Computed values

r2SCAN+SOC gives LaAuSe₂ in Pnnm a calculated smallest direct gap of 1.673 eV.

HSE06 predicts that Li₂InGaSe₄ in I4̄ (pressure: 6 GPa) has a calculated smallest direct gap of 3.208 eV.

HSE06 gives Ge₂ScSbSe₅ in R3m a calculated smallest direct gap of 0.326 eV.

MS2 predicts that ZrPbO4 in Cmmm has a calculated smallest direct gap of 1.294 eV.

WC predicts that LiYPtPb in F-43m (remark: doubtful: the gap is so narrow that the bands may be crossed or inverted) has a calculated smallest direct gap of 0.236 eV.

HSE06 predicts that calcium ferrite-type strontium indium oxide (+1.2% [001] uniaxial strain) has a calculated smallest direct gap of 3.533 eV. In the lab, unstrained SrIn2O4 (tunnel structure, Pnma) shows a band gap of 3.6 eV.

GW (G0W0 from r2SCAN) gives MgCd₂ZnSe₄ in Pm (pressure: 2 GPa) a calculated smallest direct gap of 2.422 eV.

DD-RSH-CAM gives elemental nitrogen in C222₁ (pressure: 2 GPa) a calculated smallest direct gap of 14.53 eV. Measurements on N2 (Pa-3) find an optical gap of 8.5 eV (film, 6 K, VUV absorption).

mBJ gives Sr₃In₄O₉ in R3 a calculated smallest direct gap of 3.662 eV.

HSE06 predicts that Mg₂TiGeO₆ in C2/m has a calculated smallest direct gap of 4.021 eV.

GW (G0W0 from r2SCAN) gives orthorhombic BeSiN2 in Pna21 a calculated smallest direct gap of 7.186 eV.

HSE12s gives Mg2CdHg4Te7 in R3m a calculated smallest direct gap of 0.655 eV.

HSE06 gives ordered Mg₀.₇₅Zn₀.₂₅O in C2/m ((010)-plane biaxial strain: +1.6%, cell clamped out of plane) a calculated smallest direct gap of 5.274 eV.

HSE06 predicts that wolframite-type gallium orthoniobate has a calculated smallest direct gap of 4.807 eV.

DD-r2SCANH predicts that CsNaSeF6 in P312 (+2% biaxial strain in the (0001) plane, other dimensions held) has a calculated smallest direct gap of 8.674 eV.

DD-r2SCANH gives Sn₃PO₄F₃ in R3 a calculated smallest direct gap of 6.190 eV. When it is measured, the band gap is 4.31 eV (powder, 295 K, diffuse reflectance).

HISS+SOC gives Ba₃Sc₂WO₉ in P3̄m1 a calculated smallest direct gap of 4.496 eV.

HISS gives MgSnO3 in C2/m a calculated smallest direct gap of 5.041 eV.

HSE06+D3 predicts that C2INO in P-1 has a calculated smallest direct gap of 3.539 eV.

LDA gives ScGaAlN₃ in I4mm (-0.8% [001] uniaxial strain) a calculated smallest direct gap of 0.724 eV.

rSCAN predicts that Ga₂S₂Se in Cc (-3% isotropic strain within the (001) plane) has a calculated smallest direct gap of 2.120 eV.

r2SCAN predicts that ullmannite-type IrSbSe has a calculated smallest direct gap of 1.672 eV.

r2SCAN gives ordered Si₀.₄Ge₀.₆ in C2/m a calculated smallest direct gap of 1.113 eV.

HSEsol gives Cd₂Pb₃S₃Se₂ in Imm2 (in the Cd₂Hg₃S₃Se₂ lattice) a calculated smallest direct gap of 0.716 eV.

ωB97X predicts that KRb₃Pt₂H₄ in P4̄m2 (uniaxial strain ∥ [100]: -2.4%, transverse dimensions constant) has a calculated smallest direct gap of 6.885 eV.

HSE06 gives Al₃B₄N₇ in R3m (pressure: 5 GPa) a calculated smallest direct gap of 5.454 eV.

HSE06 gives AlInGa2P3As in Cm a calculated smallest direct gap of 2.069 eV.

HSE06 gives digold trioxide in Fdd2 a calculated smallest direct gap of 2.890 eV.

WC predicts that Ca2SbI in R-3m has a calculated smallest direct gap of 1.468 eV.

PBEsol gives ordered Sn₀.₁₂₅Si₀.₃₇₅Ge₀.₅ in Pm a calculated smallest direct gap of 0.392 eV.

DD-RSH-CAM gives YSI in R3̄m a calculated smallest direct gap of 4.294 eV.

GW (G0W0 from HSE06) predicts that ordered Mg₀.₅Cd₀.₅S in R3m (-0.5% [0001] uniaxial strain) has a calculated smallest direct gap of 3.564 eV.